Simulation summary

LDA run on TaPtS4 (tantalum platinum sulfide) (P2/m) (remark: doubtful: it includes the strain energy of another functional's geometry) finished: ΔEf = -0.72 eV per atom
CHGNet 0.3.0 (machine-learned potential) run on ScMg2Se3F (P-6m2), (0001)-plane biaxial strain: +3% finished: average volume per atom = 19.4 Å3/atom
PBEsol run on Cu-Hf compound CuHf (Pm-3m) finished: ΔEf = -0.09 eV per atom
HSE06@PBE run on In2Ga2SSe3 (P3m1), (0001)-plane biaxial strain: -1% finished: computed Eg = 1.33 eV
EAM (force field) run on hexagonal close-packed Zr, +0.5% [0001] uniaxial strain finished: average volume per atom = 23.4 Å3/atom [lab value: unstrained Zr (P63/mmc): volume 23.28 Å³/atom (diffraction)]
r2SCAN run on Pb2HfZrO6 (lead hafnium zirconium oxide) (P4mm), (110)-plane biaxial strain: +1.6% finished: cell parameter a = 5.851 Å, length of lattice vector c = 4.294 Å, density ρ = 8.814 g/cm^3, ⟨dNN⟩ = 2.132 Å, shortest Hf–X distance (X in the first shell) = 1.972 Å, maximum distance from Hf to its first-shell neighbors = 2.322 Å
PET-MAD-S 1.6 (machine-learned potential) run on In2O3 (indium oxide) (Fdd2) finished: average volume per atom = 12.2 Å3/atom [lab value: In2O3 (R-3c): volume 12.61 Å³/atom (diffraction)]
WC run on PtCoNi2B2 (platinum cobalt nickel boride) (Fmm2), keeping the FeCoNi2B2 lattice finished: net magnetization = 0.13 μ_B/atom
HSE06 run on Mo2S3Se, 2D sheet (remark: doubtful) finished: E_vac − E_CBM = 3.93 eV
HSE06 run on PbSrHfTiO6 (Pmm2) finished: computed Eg = 3.74 eV
PET-MAD-S 1.6 (machine-learned potential) run on TaSiC2 (P63mc) (remark: without LO-TO splitting) finished: highest phonon wavenumber at q = 0 (without LO–TO splitting) = 780 1/cm
PET-MAD-S 1.6 (machine-learned potential) run on SnGe2SiO8 (Cmm2) finished: average volume per atom = 9.6 Å3/atom
PBEsol run on InGaAlN3 (indium gallium aluminum nitride) (Cm) finished: cell parameter a = 12.06 Å, cell parameter along the b axis = 3.260 Å, length of lattice vector c = 7.773 Å, density ρ = 5.697 g/cm^3, ⟨dNN⟩ = 1.950 Å, conventional unit cell angle β = 104.7 °
PET-OMAD-S (machine-learned potential) run on Hf2Si2PBr (P4mm) finished: average volume per atom = 17.2 Å3/atom
PET-MAD-S 1.6 (machine-learned potential) run on Mg2Zn3O5 (magnesium zinc oxide) (R3m), (11-20)-plane biaxial strain: -2.25% finished: average volume per atom = 11.5 Å3/atom
PBEsol run on LaBiIn2O6 (lanthanum bismuth indium oxide) (P-3m1), (0001)-plane biaxial strain: -2.4% finished: out-of-plane strain normal to (0001) = 3.001 %
PET-OMat-S (machine-learned potential) run on Ti2GeSi3 (C2), (001) biaxial strain, ε∥ = -4.5%, ε⊥ = 0 finished: strain-induced change in total energy = 62.33 meV per atom, mean in-plane normal stress in the tension-positive convention = -17.10 GPa
PBE+D3(BJ) run on SnCdO2 (tin cadmium oxide) (P4mm) finished: average volume per atom = 17.0 Å3/atom
r2SCAN+rVV10 run on Ir-Al compound IrAl3 (Pm-3m) finished: DOS within ~0.2 eV of EF = 0.249 states/eV per atom, avg. Fermi velocity vF = 9.888 10⁵ m/s, GH = 76.03 GPa, VRH Young's modulus = 199.2 GPa, Hill-averaged Poisson ratio = 0.310, longitudinal wave speed cL in a polycrystal = 5.865 km s⁻¹
PBEsol run on TiMo3 (R-3m) finished: average volume per atom = 15.3 Å3/atom
PBE run on K2AgFeH6 (potassium silver iron hydride) (P4/mmm) finished: average volume per atom = 12.3 Å3/atom
r2SCAN+rVV10 run on GdYSi4 (gadolinium yttrium silicide) (I-4m2) (remark: doubtful: it includes the strain energy of another functional's geometry) finished: ΔEf = -0.60 eV per atom
PBE run on RuSi (ruthenium silicide) (F-43m) finished: density ρ = 5.713 g/cm^3, ⟨dNN⟩ = 2.302 Å, cell parameter a = 5.315 Å, min. NN distance for Ru = 2.302 Å [lab value: RuSi (cubic): density 8.246 g/cm³]
MACE-MPA-0 (machine-learned potential) run on gamma′-Ni4N, (110)-plane biaxial strain: -0.5% finished: strain-induced change in total energy = 0.488 meV per atom, mean in-plane normal stress in the tension-positive convention = -1.572 GPa